Calculated properties

Compound  Symmetry  Case  experiment  Theory  Remark  Result
FePt4 intermetallic  I4/m, no. 87  -  -  LDA  -  near-Fermi-level density of states (DOS, window half-width ≈ 0.4 eV) 1.237 states/eV per atom; spin polarisation of the electronic states near the Fermi level -12.52 %; maximum atom-resolved spin moment 2.959 μ_B
scandium bismuth iron oxide (ScBiFe2O6)  Amm2, no. 38  -  -  r²SCAN  not the ground state  computed largest gap near EF 1.364 eV; computed energy gap between occupied and unoccupied states 1.364 eV
barium tungsten oxide (BaWO4)  P21/m, no. 11  sulfur substituting for oxygen (site 2 of 3), substituted fraction x = 1/16  -  r²SCAN  -  substitution energy E_sub 2.69 eV
calcium molybdenum oxide (CaMoO4)  P4/nbm, no. 125  -  CaMoO4 (I41/a): formation enthalpy -1544.6 kJ/mol (298 K)  WC  -  E_f -2.71 eV per atom
Fe8Al intermetallic  I4/mmm, no. 139  neutral hydrogen at an interstitial site, 27-atom simulation cell, Al-rich chemical potentials  -  MACE-MPA-0 (machine-learned potential)  -  defect formation energy 0.26 eV
Ti5Au2Al  I4/mmm  neutral Au vacancy, 32-atom cell  -  r2SCAN+SOC  -  near-Fermi-level density of states (DOS, window half-width ≈ 0.4 eV) 1.056 states/eV per atom
Sb2 Se1 Te2  P-1, no. 2  chlorine substituting for selenium (6-fold site), substituted fraction x = 1/6  undoped Sb2 Se1 Te2 (alloy, R-3m): band gap 0.24 eV (300 K, infrared transmission)  r2SCAN+D3(BJ)  -  computed energy gap between occupied and unoccupied states 0.000 eV; computed largest gap near EF 0.200 eV
O3 Pd1 Se1  -  neutral selenium-site vacancy in a sheet, 40 atoms per supercell  -  MS-PBEl  doubtful  E_vac − E_CBM 4.74 eV
Cs2 S1 Te2 Zn2  C2/m, no. 12  (010) surface, 11.0 Å thick film  -  LDA  -  E_vac − E_CBM 2.70 eV
cubic RuSe2  -  -  -  PBEsol  -  computed smallest direct gap 0.547 eV
pseudobrookite MgTi2O5  -  sodium substituting for magnesium, substituted fraction x = 1/6  -  PBEsol  doubtful: the moment doesn't fit the electron count, so bands are partly filled on this k-mesh  total magnetic moment per cell 0.552 μ_B; maximum atom-resolved spin moment 0.062 μ_B
Ba3Ag5 intermetallic  -  (110)-oriented slab, around 9 Å in thickness  -  mTASK  -  near-Fermi-level density of states (DOS, window half-width ≈ 0.2 eV) 0.386 states/eV per atom